HgZnSe2 (space group Cm) | Stillinger-Weber (force field) | volume 25 Å³ per atom
Sc₂In₂S (space group #166), -1.5% [112̄0] uniaxial strain | r2SCAN+SOC | volume 22 Å³ per atom
Al₄Se₃S (space group #8) | DFT-LDA | volume 23 Å³ per atom
palmierite-type Ba₃Nb₂O₈, (0001) biaxial strain, ε = -1.6% | DFT (PBEsol) | volume 17 Å³ per atom; vs experiment: unstrained Ba3Nb2O8 (R-3m): volume = 17.29 Å³/atom (diffraction)
body-centered cubic potassium, (001) biaxial strain, ε = -1% | DFT (PBEsol) | volume 70 Å³ per atom; vs experiment: unstrained K (Im-3m): volume = 72.23 Å³/atom (78 K, diffraction)
YAgS₂ (space group #10) | DFT (PBEsol) | volume 22 Å³ per atom
Nb₂Cu₃ (space group #71) | r2SCAN+SOC | volume 14 Å³ per atom
RbKAuP (space group #11) | r2SCAN meta-GGA | volume 30 Å³ per atom
NaBiW2O8 (space group I-4) | PET-OMAD-S (machine-learned potential) | volume 13 Å³ per atom
Ce₄Mn₄SiGe₃ (space group #107), under 15 GPa pressure | r2SCAN meta-GGA | volume 17 Å³ per atom
CrGa₂O₄ (space group #164) | r2SCAN+rVV10 | volume 11 Å³ per atom
Mg₆CdO₇ (space group #71) | r2SCAN meta-GGA | volume 10 Å³ per atom
CaTlSeBr (space group R3m) | rVV10 | volume 31 Å³ per atom
TaRh3 (space group P63/mmc) | r2SCAN meta-GGA | volume 14 Å³ per atom; vs experiment: TaRh3 (Pm-3m): volume = 14.38 Å³/atom (diffraction)
InGa₃PSbAs₂ (space group #25) | DFT-LDA | volume 24 Å³ per atom
CaAl₂B₂O₇ (space group #155) | N12 | volume 13 Å³ per atom
Pt₄Ag (space group #87) | r2SCAN+D3(BJ) | volume 15 Å³ per atom
B₅P₂AsSb₂ (space group #5) | r2SCAN meta-GGA | volume 14 Å³ per atom
alpha-oxygen (O), under 6 GPa pressure | rVV10 | volume 12 Å³ per atom
InAl₄As₃Bi₂ (space group #44) | r2SCAN meta-GGA | volume 27 Å³ per atom
Ti₂Co (space group #139), under 8 GPa pressure | PET-OMat-S (machine-learned potential) | volume 14 Å³ per atom; vs experiment: Ti2Co (Fd-3m) at ambient pressure: volume = 12.70 Å³/atom (diffraction)
Ca₂Mg₂SeS₃ (space group #38) | SevenNet-0+D3(BJ) (machine-learned potential) | volume 22 Å³ per atom
Nb₁₀FeRe (space group #139) | DFT (PBEsol) | volume 17 Å³ per atom
Hf₃GeO₈ (space group #215) | SOGGA11 | volume 11 Å³ per atom